When RbScCuN2 [P-4m2, #115] (+5.4% shear strain between [100] and [001]) is calculated with GGA-PBE, the net moment is 0.13 μB per atom.
When sodium niobium oxide [R3m, #160] (+0.75% biaxial strain in the (0001) plane) is calculated with HSE, the theoretical smallest direct gap is 4.879 eV. Experimentally, unstrained NaNbO3 (Pbcm) has a smallest direct gap of 4.45 eV (295 K, spectroscopic ellipsometry).
We ran PBE+D3(BJ) on Zn2InGaO5 [P63/mmc, #194] and found that its mean electron mass is 0.19 electron masses. Measurements on it find an electron mass of 0.2 m_e (Seebeck coefficient against carrier density).
We ran PET-MAD-S 1.6 (machine-learned potential) on Zn2AsBr [P3m1] (-3% biaxial strain in the (11-20) plane) and found that its volume is 24.6 Å³ per atom.
We ran PET-OMat-S (machine-learned potential) on Al4PBi2Sb [Pmm2, #25] and found that its bulk modulus is 49 GPa.
When MoCo3Ge4 [R3, #146] is calculated with GGA-PBEsol, the energy of formation is -0.18 eV per atom.
We ran GGA-PBE on ZrVN2 [P-6m2, #187] and found that its volume is 12.4 Å³ per atom.
We ran PET-MAD-S 1.6+D3(BJ) (machine-learned potential) on InGaN2 [Pmc21, #26] (-1% uniaxial strain along [001]) and found that its volume is 13.1 Å³ per atom.
When cubic perovskite BaNbO3 is calculated with GGA-PBEsol, the energy of formation is -2.96 eV per atom.
We ran Stillinger-Weber (force field) on Cd3SSeTe [P3m1] and found that its bulk modulus is 50 GPa.
When GaAl7P8 [Pm, #6] is calculated with DFT-LDA, the hole mass (harmonic mean over directions) is 0.397 m_e.
When beryllium sulphate [I-4, #82] is calculated with GGA-PBE, the mean electron mass is 0.62 electron masses.